Computed values

## CaBeF4 (I4_1/a)
r2SCAN + SOC results
r2SCAN gap with SOC: 9.06 eV

## CuScSnS4 (Imma)
r2SCAN + SOC results
r2SCAN gap with SOC: 0.23 eV

## SnI4 (P-43m)
r2SCAN + SOC results
r2SCAN gap with SOC: 0.87 eV
experimental value: SnI4 (Pa-3): optical gap 2.6 eV (film, UV-vis absorption)

## RbBiMgTe3 (P2_1/m)
r2SCAN + SOC results
r2SCAN gap with SOC: 1.02 eV

## Ba2SiSe4 (P2_1/c)
r2SCAN + SOC results
r2SCAN gap with SOC: 2.65 eV

## K2UO2Br4 (C2/m)
r2SCAN + SOC results
r2SCAN gap with SOC: 1.92 eV

## PbS3 (P2_1/m)
r2SCAN + SOC results
r2SCAN gap with SOC: 0.37 eV

## AgIn3As2S2 (P-4m2)
r2SCAN + SOC results
r2SCAN gap with SOC: 0.19 eV

## SrPb2SnBr8 (P2/m)
r2SCAN + SOC results
r2SCAN gap with SOC: 2.12 eV

## Cs2GeSe4 (C2/m)
r2SCAN + SOC results
r2SCAN gap with SOC: 2.00 eV

## Cs2K2CdSb2 (R-3m)
r2SCAN + SOC results
r2SCAN gap with SOC: 1.06 eV

## CsLiTl2Br8 (R32)
r2SCAN + SOC results
r2SCAN gap with SOC: 1.93 eV

## ScPSe2S2 (P-1)
r2SCAN + SOC results
r2SCAN gap with SOC: 1.48 eV

## CaZnPBr (R-3m)
r2SCAN + SOC results
r2SCAN gap with SOC: 1.64 eV

## Bi3AlSb2O11 (Pc)
r2SCAN + SOC results
r2SCAN gap with SOC: 3.08 eV

## SrZnZr2N4 (Cmcm)
r2SCAN + SOC results
r2SCAN gap with SOC: 0.86 eV